ZrFeCo₄Al₂ (I4₁/amd, tetragonal) / r²SCAN / volume per atom 13 Å³/atom
LaSc₂Ge₃ (Cm, monoclinic) / r²SCAN / volume per atom 22 Å³/atom
CrTiO₄ (I4₁md, tetragonal) / r2SCAN+U / volume per atom 10 Å³/atom
Mn₃GaB (Pm-3m, cubic) / r²SCAN / volume per atom 13 Å³/atom
Y2Mn2Te5 (P-3) / r2SCAN+rVV10 / volume per atom 33 Å³/atom
Mg₄ScPS₄ (I4/m, tetragonal) / r²SCAN / volume per atom 18 Å³/atom
Ta5B3 (Cmcm) / r²SCAN / volume per atom 13 Å³/atom
3R-CaGe2 (R-3m) / r2SCAN+rVV10 / volume per atom 24 Å³/atom
Ti₃RuO₈ (Immm, orthorhombic) / r²SCAN / volume per atom 10 Å³/atom
NiO (nickel oxide) (Fm-3m, cubic) / r2SCAN+U+rVV10 / volume per atom 9 Å³/atom [experimental value: volume 9.08 Å³/atom (diffraction)]
GaO (gallium monoxide) (P2₁/c, monoclinic), without spin polarization / r²SCAN / volume per atom 16 Å³/atom
SrGe2O4 (P21/c) / r²SCAN / volume per atom 16 Å³/atom